DFT results

rocksalt yttrium monobismuthide(001), 9.4 Å thin film | r2SCAN meta-GGA | work function 3.68 eV
ordered Ge0.5Si2.5N4 (Pm), Al_Si (site 4 of 5), Al doping level: 10% | DFT (PBEsol) (remark: doubtful: the moment doesn't fit the electron count, so bands are partly filled on this k-mesh) | net spin moment of the cell 0.518 μB | largest spin moment on one atom 0.106 μB
ordered In0.5Ga0.5P (P3m1), P_In⁰, 36-atom supercell, referenced to the pure elements | PET-OMat-S+D3(BJ) (machine-learned potential) | formation energy 1.61 eV
Mg5ZnO6(010) (Cmmm), 19.0 Å thin film | rigid-ion Morse (force field) | surface energy 1.10 J/m²
W3MoS8 (Pmm2) | HSE06@PBE | theoretical widest gap near the Fermi level 1.430 eV | theoretical gap between filled and empty levels 1.430 eV; vs lab value: Mo0.25W0.75S2 (alloy, P63/mmc): band gap 2.27 eV (1 layer, 300 K, scanning tunnelling spectroscopy)
RuIr(11-20) (R-3m), 4.0 Å thin film | r2SCAN meta-GGA | mean distance to the nearest neighbour 2.520 Å | distance between the film's outermost nuclei 2.476 Å | shortest distance between two atoms 2.445 Å
diarsenic trisulfide (P21/c), 2D slab, 1 monolayer | DFT (PBEsol) | electron affinity 3.90 eV
ordered Ge0.25Si0.75O2 (P2/m), V_Si⁰ (site 1 of 2), periodic cell with 48 atoms | DFT (PBE) (remark: doubtful: the moment doesn't fit the electron count, so bands are partly filled on this k-mesh) | theoretical widest gap near the Fermi level 3.494 eV | theoretical gap between filled and empty levels 0.000 eV